First-principles data

When Al$_4$P$_2$BiSb (space group Pmm2) is calculated with DFT-PBE, the minimum optical phonon frequency ω$_{min}$ at the Γ point (imaginary modes negative) is 51.70 cm^-1.
We ran Stillinger-Weber (force field) on Zn$_3$STe$_2$ (space group C222) ((001) in-plane biaxial strain of +2.4%) and found that its average volume per atom is 25.9 Å³/atom.
When Cd$_2$As$_2$O$_7$ (space group C2/m) (constrained to the Mg$_2$As$_2$O$_7$ lattice) is calculated with DFT-r2SCAN, the electron effective mass is 0.34 m₀.
When orthorhombic tridymite (SiO$_2$) (space group C222$_1$) (+1.5% uniaxial deformation along [010]) is calculated with DFT-PBEsol (remark: doubtful), the hole eff. mass (directional harmonic avg.) is 2.591 m₀.
We ran DFT (LDA) on Zr$_3$N$_4$ (space group I$\bar{4}$3d) (remark: doubtful: it includes the strain energy of another functional's geometry) and found that its formation enthalpy is -1.65 eV/atom.
When WMo$_3$Se$_8$ (space group Pmm2) ((010) plane strained biaxially by -3.6%, remaining dimensions unchanged) is calculated with rev-vdW-DF2, the energy difference ΔE with respect to the unstrained lattice is 40.68 meV per atom and the average in-plane stress (tensile positive) is -9.291 GPa.
When Mg$_2$Br$_3$I (space group P3m1) is calculated with DFT-r2SCAN (remark: doubtful: it includes the strain energy of another functional's geometry), the formation enthalpy is -1.72 eV/atom.
When ferruccite (NaBF4) (space group Cmcm) is calculated with RPBE, the electron effective mass is 0.65 m₀.
We ran PET-OMat-S (machine-learned potential) on MoCrC$_2$Se$_2$ (space group P2/m) and found that its Voigt–Reuss–Hill shear modulus is 69.40 GPa, its Young's modulus E in the Hill approximation is 177.3 GPa, its ν$_{VRH}$ is 0.277, its polycrystalline longitudinal sound velocity is 6.036 km/s, its isotropic aggregate V$_S$ is 3.350 km/s and its θ$_D$ from elastic constants is 452.8 K.
When ThPd$_4$Al$_8$ (space group I4/mmm) is calculated with PET-OMat-S (machine-learned potential), the bulk modulus B is 121 GPa.
When Co2CrGa (Fm-3m) is measured, the volume is 12.23 Å³/atom (diffraction). When Co$_2$CrGa Heusler alloy is calculated with DFT-r2SCAN, the average volume per atom is 11.4 Å³/atom.
We ran DFT-PBEsol on Mg$_3$Cd$_5$Te$_8$ (space group Amm2) (Amm2 ordering, 38% unlike pairs) (remark: doubtful: it includes the strain energy of another functional's geometry) and found that its energy difference ΔE with respect to the Amm2 arrangement having 54% dissimilar-atom pairs is -0.517 meV per atom.
When CdHgTe$_2$ (space group P$\bar{4}$m2) is calculated with DFT-r2SCAN, the Voigt–Reuss–Hill shear modulus is 13.98 GPa, the Young's modulus E in the Hill approximation is 37.61 GPa, the elastic constant C$_{11}$ is 63.38 GPa, the elastic constant C$_{12}$ is 22.95 GPa and the elastic constant C$_{13}$ is 34.89 GPa.
We ran DFT-PBEsol on LiAu$_2$ (space group P$\bar{3}$m1) and found that its elastic constant C$_{13}$ is 55.18 GPa, its elastic constant C$_{33}$ is 151.2 GPa, its elastic constant C$_{44}$ is 20.20 GPa, its ν$_{VRH}$ is 0.379, its polycrystalline longitudinal sound velocity is 3.232 km/s and its isotropic aggregate V$_S$ is 1.425 km/s.
We ran PET-OMAD-S (machine-learned potential) on TiSi2GeO8 (space group P-1) (at 4 GPa) and found that its average volume per atom is 8.7 Å³/atom.
When ZrWC2 (space group Pmm2) is calculated with PET-MAD-S 1.6 (machine-learned potential), the formation enthalpy is -0.25 eV/atom.
We ran SevenNet-0 (machine-learned potential) on BaSr$_2$Nb$_3$O$_9$ (space group P$\bar{3}$m1) and found that its elastic constant C$_{44}$ is 85.44 GPa, its ν$_{VRH}$ is 0.319, its polycrystalline longitudinal sound velocity is 6.717 km/s, its isotropic aggregate V$_S$ is 3.463 km/s and its θ$_D$ from elastic constants is 480.1 K.
When α-SrSi$_2$ is calculated with DFT-PBEsol (remark: without LO-TO splitting), the highest-frequency Γ mode without LO–TO splitting is 420 cm^-1.
In experiments on TiC (Fm-3m), the volume is 10.13 Å³/atom (diffraction). We ran DFT-PBE on rocksalt TiC (space group Fm$\bar{3}$m) and found that its average volume per atom is 10.2 Å³/atom.
We ran PET-MAD-S 1.6 (machine-learned potential) on Ti$_4$Ge$_3$C (space group P$\bar{4}$3m) and found that its average volume per atom is 21.0 Å³/atom.
When MgGeN2 (space group P3m1) (on the lattice of MgSiN2) is calculated with DFT (LDA), the elastic constant C$_{33}$ is 401.0 GPa, the elastic constant C$_{44}$ is 52.58 GPa, the ν$_{VRH}$ is 0.327, the polycrystalline longitudinal sound velocity is 8.095 km/s, the isotropic aggregate V$_S$ is 4.101 km/s and the θ$_D$ from elastic constants is 621.3 K.
We ran DFT-PBE on TiSiO4 (space group P-421m) and found that its hole eff. mass (directional harmonic avg.) is 1.933 m₀.
When Ti$_3$Ta$_3$Al$_2$C$_4$ (space group P3m1) is calculated with MACE-MPA-0 (machine-learned potential), the bulk modulus B is 208 GPa.
We ran LAK on Sn$_4$GeSi$_3$ (space group Pmm2) (remark: doubtful: it includes the strain energy of another functional's geometry) and found that its formation enthalpy is 0.18 eV/atom.
We ran vdW-DF-cx on TaSi$_3$C$_3$Sn (space group R3m) and found that its formation enthalpy is 0.12 eV/atom.
When LaNbO$_4$ (space group Cmmm) is calculated with DFT-r2SCAN, the hole eff. mass (directional harmonic avg.) is 1.310 m₀.
When Pt4S3Se5 (space group P3m1) is calculated with MS2 (remark: doubtful: it includes the strain energy of another functional's geometry), the formation enthalpy is -0.33 eV/atom.
We ran DFT-PBE on TiV2Co9 (space group R3m) and found that its maximum spin magnetic moment on a single atom is 0.000 Bohr magnetons.
We ran DFT-PBEsol on γ-TiAl and found that its average volume per atom is 15.8 Å³/atom.
Experiment gives K2AgTaS4 (Fddd) a = 5.929, b = 13.197, c = 22.645 Å (diffraction, on the paper's own axes). When K$_2$AgTaS$_4$ (space group Fddd) is calculated with DFT-r2SCAN, the unit cell dimension a is 5.943 Å, the b is 13.30 Å, the c-axis length is 22.72 Å, the density ρ is 3.664 g/cc and the average nearest-neighbor distance is 2.588 Å.
We ran PET-OMAD-S (machine-learned potential) on Ta$_3$VC$_2$N$_2$ (space group P3m1) and found that its bulk modulus B is 295 GPa.
We ran DFT-PBEsol on Na2PO8Cl (space group P3) (+1.5% uniaxial strain along [0001]) and found that its strain averaged over the two transverse directions is -0.933 %.